## Pd3Ag3Sn2 (P-6m2)
DFT (r2SCAN) results
volume: 17.2 Å³/atom

## Sc3Cu2Al (P4/mmm)
rSCAN results
remark: doubtful: it includes the strain energy of another functional's geometry
energy of formation: -0.37 eV/atom

## SrPtSn (P4/nmm)
SevenNet-l3i5 (machine-learned potential) results
remark: without LO-TO splitting
top optical phonon: 148 cm-1

## SrIr2B2 (Fddd)
HSE12s results
theoretical band gap: 0.00 eV

## Sr2NBr (R3m)
v2-sregTM results
mean electron mass: 0.27 m_e

## Sr2SnS4 (Ama2)
r²SCAN+SOC results
volume: 27.3 Å³/atom
measured: volume 26.61 Å³/atom (diffraction)

## GdTaSbO (P4/nmm)
DFT (PBEsol) results
net moment: 1.73 μB/atom

## HfTaAg (P4/nmm)
DFT (PBEsol) results
elastic constant C33: 202.2 GPa
elastic constant C44: 83.10 GPa
Drude plasma energy (mean over directions): 4.821 eV
Drude plasma energy (in the basal plane): 5.277 eV
Drude plasma energy (along c): 3.748 eV
resistivity times mean free path, ρλ (mean over directions): 9.843 10⁻¹⁶ Ω m²

## Sr3Ga2Se6 (I4/mmm)
SevenNet-0 (machine-learned potential) results
elastic constant C11: 44.18 GPa
elastic constant C12: 48.41 GPa
elastic constant C13: 28.43 GPa
elastic constant C33: 74.15 GPa
elastic constant C44: 8.71 GPa

## MgCd2Zn3Se6 (P3m1), cell parameters taken from MgCd2Zn3S6
r²SCAN+D3(BJ)-ATM results
theoretical band gap: 1.66 eV

## L12 Pd3Ag, -2.25% (001) biaxial strain
DFT (r2SCAN) results
remark: without LO-TO splitting
top optical phonon: 220 cm-1

## NaInSe2 (R-3m)
PET-OMat-S (machine-learned potential) results
mean lattice thermal conductivity at 300 K: 1.379 W/(m K)
lattice thermal conductivity across the c axis at 300 K: 1.675 W/(m K)
lattice thermal conductivity along the c axis at 300 K: 0.787 W/(m K)
mean lattice thermal conductivity at 300 K with a single isotope of each element: 1.384 W/(m K)

## VCo2Ga (Fm-3m)
DFT (r2SCAN) results
lattice constant a: 5.718 Å
density: 8.475 g/cm³
mean distance to the nearest neighbour: 2.476 Å
mean distance from Ga to its 8 nearest neighbours: 2.476 Å
measured: a = 5.783 Å (L2_1 cubic full Heusler, 300 K, powder XRD)

## Ba2MgO3 (Immm)
hybrid DFT (HSE06) results
remark: doubtful: two programs disagree under PBEsol
lattice constant b: 5.216 Å
mean distance from the Mg site to its 6 nearest neighbours: 2.371 Å

## hydrogen (H) (Pa-3), under 1 GPa pressure
HSE06+D3 results
remark: doubtful: two programs disagree under rVV10
volume: 8.4 Å³/atom

## ordered CaMg0.5Zn0.5Ga2Al (C222)
DFT (r2SCAN) results
density: 4.180 g/cm³
mean distance to the nearest neighbour: 2.676 Å
lattice constant a: 5.967 Å
lattice constant b: 11.20 Å
lattice constant c: 5.975 Å
mean distance from Mg to its 8 nearest neighbours: 2.828 Å

## ordered In0.625Ga0.375As (R3m)
DFT (r2SCAN) results
density: 5.447 g/cm³
mean distance to the nearest neighbour: 2.541 Å
lattice constant a: 4.204 Å
lattice constant c: 82.62 Å
mean distance from the As site to its 4 nearest neighbours: 2.578 Å

## BaAuCuGe2 (I-4m2)
DFT (PBEsol) results
theoretical band gap: 0.00 eV

## nickel trialuminide (NiAl3) (Cmcm)
hybrid DFT (HSE06) results
density of states within about 0.2 eV of the Fermi level: 0.187 states/eV per atom

## HfIr2Si2 (I4/mmm)
hybrid DFT (HSE06) results
volume: 15.2 Å³/atom

## TiGa (Amm2)
DFT (PBEsol) results
volume: 15.2 Å³/atom

## BaPdZn2Si (I4mm), +3% shear strain between [110] and [001]
hybrid DFT (HSE06) results
lowest optical phonon at the zone centre (negative if imaginary): 83.24 cm⁻¹

## LaLiO2 (R-3m)
DFT (r2SCAN) results
lowest optical phonon at the zone centre (negative if imaginary): 166.1 cm⁻¹
mean electronic relative permittivity: 3.322
long-wavelength refractive index (mean over directions): 1.823
birefringence (extraordinary less ordinary index): -0.258

## LiSc2TaO6 (R3), +0.75% biaxial strain in the (0001) plane
MACE-MPA-0 (machine-learned potential) results
energy relative to the unstrained cell: 1.174 meV/atom
mean in-plane stress, positive in tension: 2.087 GPa